Computed values

| Crystal | Space group | System | Method | Remark | Result | observed |
|---|---|---|---|---|---|---|
| cubic MoMn | #221 | - | GGA-PBE | - | formation energy 0.17 eV/atom | - |
| monoclinic TaSi3CGe3 | #8 | - | GGA-PBEsol | - | cell volume per atom 18.6 Å³ per atom | - |
| Ag2AlGaSe4 | I-4 | - | DFT-LDA | - | formation energy -0.50 eV/atom | - |
| TiWAl6 | P4/mmm | -0.8% biaxial strain in the (001) plane | GGA-PBE | - | wavenumber of the lowest-lying optical phonon at the Brillouin zone centre (negative if imaginary) 129.9 cm⁻¹ | - |
| rhombohedral CaCdSn2O6 | #146 | - | GGA-PBE | - | formation energy -1.85 eV/atom | - |
| cubic GeCO4 | #216 | - | SevenNet-l3i5+D3(BJ) (machine-learned potential) | - | longitudinal sound velocity vl (polycrystalline) 8.403 km s⁻¹; speed of sound (shear waves, polycrystal) 2.853 km s⁻¹; θD from elastic constants 390.3 K | - |
| rhombohedral SnGe7 | #160 | - | revTPSS | - | theoretical band gap Eg 0.00 eV | SnGe7 (alloy, Fd-3m): band gap = 0.46 eV (film, 295 K, photoluminescence peak) |
| NiAs-type AuSn | - | (11-20)-plane biaxial strain: -1.5% | GGA-PBEsol | - | unit-cell edge length a 4.307 Å; lattice constant c 5.451 Å; mass density 11.78 g/cm³; average nearest-neighbor distance 2.786 Å; d_min(Sn–first shell) 2.846 Å; first-shell Sn bond distance (max.) 2.858 Å | unstrained AuSn (NiAs type, P63/mmc): density = 11.6 g/cm³; unstrained AuSn (hP4, P63/mmc): a = 4.322, c = 5.523 Å |
| W3MoS6Te2 | Pm | +1.5% biaxial strain in the (001) plane | r2SCAN+D3(BJ) | - | theoretical band gap Eg 0.68 eV | - |
| perovskite potassium nickel trifluoride | - | (001)-plane biaxial strain: +1.5% | SevenNet-l3i5 (machine-learned potential) | - | highest Gamma-point phonon wavenumber of the calculated cell 469.2 cm⁻¹; strain energy Es 2.794 meV atom⁻¹; mean in-plane stress σ∥ (positive = tensile) 2.147 GPa | - |
| ramsdellite MnO2 | Pnma | -3% biaxial strain in the (001) plane | SevenNet-l3i5 (machine-learned potential) | - | cell volume per atom 10.4 Å³ per atom | unstrained MnO2 (Pnma): volume = 9.85 Å³/atom (diffraction) |
| BN (boron nitride) | - | 2D sheet | PBEsol+D3(BJ) | without LO-TO splitting | highest Γ-point phonon frequency 1406 cm⁻¹ | - |
| monoclinic Lu4AlNbO10 | #9 | - | HSE | - | theoretical band gap Eg 5.07 eV | - |
| trigonal TaVC | #164 | - | r²SCAN | - | cell volume per atom 12.4 Å³ per atom | - |
| monoclinic Ni4GeSi3 | #6 | - | r2SCAN+rVV10 | doubtful: it includes the strain energy of another functional's geometry | formation energy -0.42 eV/atom | - |
| monoclinic Cd3SSeTe | #8 | - | mBJ | - | directionally averaged hole effective mass (harmonic mean) 0.407 m_0 | - |
| orthorhombic Pb4SSeTe2 | #25 | (010)-plane biaxial strain: +1.6% | r²SCAN | - | cell volume per atom 32.4 Å³ per atom | - |
| YErV2O8 | I-4 | +3% biaxial strain in the (001) plane | MACE-MPA-0+D3(BJ) (machine-learned potential) | - | cell volume per atom 12.4 Å³ per atom | - |
| cubic V6AlAs | #200 | - | SevenNet-l3i5 (machine-learned potential) | - | wavenumber of the lowest-lying optical phonon at the Brillouin zone centre (negative if imaginary) 140.0 cm⁻¹ | - |
| monoclinic TaNbW2As8 | #8 | - | GGA-PBE | - | density of states within about 0.4 eV of the Fermi energy 0.343 states/eV per atom | - |
| orthorhombic Li2PNO2 | #36 | (010)-plane biaxial strain: +3% | GGA-PBEsol | - | first-shell P bond distance (max.) 1.651 Å; out-of-plane strain normal to (010) -1.530 % | - |
| tetragonal Zr2CN | #123 | - | MS2 | - | density of states within about 0.4 eV of the Fermi energy 0.249 states/eV per atom | - |
| orthorhombic Mn3Ni2AgP3 | #38 | - | r²SCAN | doubtful: it includes the strain energy of another functional's geometry | formation energy -0.30 eV/atom | - |
| monoclinic SiGe5P8 | #6 | - | PET-MAD-S 1.6 (machine-learned potential) | - | formation energy 0.20 eV/atom | - |